Q: What does HSE06@PBE give for CsPbBr3 (Pnma)?
A: The calculated smallest valence-to-conduction band gap at the same k-point is 3.681 eV.

Task: estimate the PBE0 result for SnGeSeTe (Pmn2$_1$, #31) (-1.5% isotropic strain within the (010) plane).
Answer: calculated smallest valence-to-conduction band gap at the same k-point 1.563 eV

Q: What does PBE+D3 give for alpha-cristobalite-like CO2 (P41212)?
A: The calculated smallest valence-to-conduction band gap at the same k-point is 6.812 eV.

Task: estimate the GW (G₀W₀@PBEsol) result for w-BN (P63mc) (+2.4% uniaxial strain along [1-100], other dimensions held).
Answer: calculated smallest valence-to-conduction band gap at the same k-point 9.731 eV
Experimentally, BN (hexagonal layered, P63/mmc) has a smallest direct gap of 6.36 eV (film, 300 K, photocurrent excitation spectroscopy).

Q: What does DFT (PBEsol) give for a 2D slab of P?
A: The calculated smallest valence-to-conduction band gap at the same k-point is 0.680 eV.

Q: What does optB86b-vdW give for ordered WS$_{1.5}$Se$_{0.5}$ (Pmm2, #25) (ε_[001] = +2%, uniaxial)?
A: The calculated smallest valence-to-conduction band gap at the same k-point is 1.270 eV.

Q: What does DFT (PBE) give for barium zirconium titanium oxide (Ba$_3$ZrTi$_2$O$_9$) (P4mm, #99) (+1.5% isotropic strain within the (001) plane)?
A: The calculated smallest valence-to-conduction band gap at the same k-point is 1.927 eV.

Q: What does HSE06 hybrid DFT give for GeSi$_2$ (P3m1, #156) (-2.4% isotropic strain within the (11$\bar{2}$0) plane)?
A: The calculated smallest valence-to-conduction band gap at the same k-point is 1.708 eV.

Q: What does GW (G₀W₀@PBEsol) give for ordered GaP$_{0.5}$As$_{0.5}$ (P3m1, #156) (+3% shear, axes [11$\bar{2}$0] and [1$\bar{1}$00])?
A: The calculated smallest valence-to-conduction band gap at the same k-point is 1.391 eV.
In experiments on GaP0.5As0.5 (alloy, F-43m), the smallest direct gap is 2.04 eV (polycrystal, 1e+17 carriers per cm³, 300 K, electroreflectance).

Q: What does GW (G₀W₀@LDA) give for ordered Al$_{0.5}$Ga$_{0.5}$As (P3m1, #156) (with the lattice vectors of AlGaP$_2$)?
A: The calculated smallest valence-to-conduction band gap at the same k-point is 1.942 eV.

Q: What does HSE06@PBE give for B3NP2 (P3m1) (+1.5% uniaxial strain along [11-20])?
A: The calculated smallest valence-to-conduction band gap at the same k-point is 1.267 eV.

Task: estimate the HSE06@PBE result for tantalum oxide (Ta$_2$O$_5$) (Cmmm, #65) (+2% biaxial strain in (100), no Poisson relaxation).
Answer: calculated smallest valence-to-conduction band gap at the same k-point 4.423 eV
Experimentally, unstrained Ta2O5 (Amm2) has a band gap of 4.0 eV (powder, diffuse reflectance).

Q: What does B3LYP give for sinoite (Si$_2$N$_2$O)?
A: The calculated smallest valence-to-conduction band gap at the same k-point is 6.922 eV.

Q: What does GLLB-SC give for a 2D slab of indium sulfide (InS) (with the lattice vectors of InSe)?
A: The calculated smallest valence-to-conduction band gap at the same k-point is 3.030 eV.

Task: estimate the HSE03 result for AlAsO4 (P3121) (+3% biaxial strain in the (0001) plane).
Answer: calculated smallest valence-to-conduction band gap at the same k-point 5.393 eV

Q: What does DFT (PBE) give for TiSiO$_4$ (C2, #5)?
A: The calculated smallest valence-to-conduction band gap at the same k-point is 3.885 eV.

Q: What does HSE06@PBE give for Al$_2$TaNbN$_4$O$_2$ (P1, #1) (+2% biaxial strain in (001), no Poisson relaxation)?
A: The calculated smallest valence-to-conduction band gap at the same k-point is 4.231 eV.

Q: What does DFT (PBE) give for Li$_2$BiAsF$_{12}$ (P$\bar{1}$, #2) (ε_[001] = -1%, uniaxial)?
A: The calculated smallest valence-to-conduction band gap at the same k-point is 2.793 eV.

Q: What does PBE0 give for rock-salt AgBr (pressurized to 1 GPa)?
A: The calculated smallest valence-to-conduction band gap at the same k-point is 4.354 eV.
When AgBr (phase not stated) at ambient pressure is measured, the smallest direct gap is 4.44 eV (4.2 K, exciton peak plus binding energy, optical absorption).

Q: What does DFT (PBE) give for ZrTiO4 (Pc)?
A: The calculated smallest valence-to-conduction band gap at the same k-point is 2.874 eV.
Experimentally, ZrTiO4 (alloy, Pbcn) has a band gap of 3.65 eV (diffuse reflectance at room temperature).

Task: estimate the PBEsol+D3 result for KGeI3 (Pm-3m).
Answer: calculated smallest valence-to-conduction band gap at the same k-point 0.329 eV

Q: What does HSE03 give for CuAlI$_3$Br (Cm, #8) (pressurized to 1.5 GPa)?
A: The calculated smallest valence-to-conduction band gap at the same k-point is 1.619 eV.

Q: What does HSE06@PBE give for normal spinel Mg$_2$SnO$_4$?
A: The calculated smallest valence-to-conduction band gap at the same k-point is 3.709 eV.

Task: estimate the DFT (PBEsol) result for In2GaAlO6 (R3) (+1% biaxial strain in the (11-20) plane).
Answer: calculated smallest valence-to-conduction band gap at the same k-point 2.183 eV

Task: estimate the DFT (PBE) result for ordered PbS$_{0.5}$Se$_{0.5}$ (Pmmn, #59).
Answer: calculated smallest valence-to-conduction band gap at the same k-point 0.452 eV
Experimentally, PbS0.5Se0.5 (alloy, Fm-3m) has a band gap of 0.33 eV (300 K).

Task: estimate the HSE06 hybrid DFT result for barium titanium tin oxide (Ba$_2$TiSnO$_6$) (Amm2, #38) (ε_[100] = +2.4%, uniaxial).
Answer: calculated smallest valence-to-conduction band gap at the same k-point 3.958 eV

Task: estimate the HSE06@PBE result for GeSiN$_2$O (Cm, #8).
Answer: calculated smallest valence-to-conduction band gap at the same k-point 4.926 eV

Task: estimate the HSE06@PBE result for La3Al3N2O6 (Cm) (+2.4% uniaxial strain along [001]).
Answer: calculated smallest valence-to-conduction band gap at the same k-point 3.723 eV

Task: estimate the HSE06@PBE result for indium gallium aluminum nitride (InGa$_6$AlN$_8$) (Pm, #6) (-1% isotropic strain within the (010) plane).
Answer: calculated smallest valence-to-conduction band gap at the same k-point 2.885 eV

Q: What does GW (G₀W₀@PBE) give for α-MgCl$_2$ (R$\bar{3}$m, #166) (pressurized to 4 GPa)?
A: The calculated smallest valence-to-conduction band gap at the same k-point is 8.205 eV.
In experiments on MgCl2 (R-3m) at ambient pressure, the band gap is 9.2 eV.

Task: estimate the GLLB-SC result for potassium bismuth titanium oxide (KBiTi$_2$O$_6$) (Fm$\bar{3}$m, #225) (pressurized to 4 GPa).
Answer: calculated smallest valence-to-conduction band gap at the same k-point 4.180 eV
When K0.5Bi0.5TiO3 (alloy, P4mm) at ambient pressure is measured, the optical gap is 3.01 eV (ceramic, direct, (αhν)^2 plot, UV-visible Tauc plot).

Task: estimate the DFT (PBEsol) result for molybdenum chromium oxide (MoCrO$_6$) (Amm2, #38) (+3.6% biaxial strain in (001), no Poisson relaxation).
Answer: calculated smallest valence-to-conduction band gap at the same k-point 1.998 eV